* triclinic ScPtF6 in #2: DFT-PBEsol theoretical band gap E_g 0.0 eV
* 3C-SiC, (111) in-plane biaxial strain of +1%: MGGAC theoretical band gap E_g 2.0 eV [measured: unstrained SiC (3C, F-43m): band gap 2.36 eV (298 K)]
* monoclinic Ca2ZnN2 in #12: optB88-vdW theoretical band gap E_g 0.5 eV [measured: Ca2ZnN2 (crystalline Ca2ZnN2, I4/mmm): band gap 1.6 eV (powder)]
* Ga2AsSb in P-4m2: B1WC theoretical band gap E_g 0.7 eV [measured: GaAs0.5Sb0.5 (alloy, F-43m): band gap 0.81 eV]
* rhombohedral CaIn2TiO6 in #146: HSE12 theoretical band gap E_g 4.8 eV
* GaAl2As3 in Cmc21, on the lattice of GaAl2P3: B3LYP theoretical band gap E_g 2.7 eV
* tetragonal BaCuGaSn2 in #107: hybrid DFT (HSE06) theoretical band gap E_g 0.0 eV
* orthorhombic InOCl in #59: HSE06+D3(BJ) theoretical band gap E_g 4.1 eV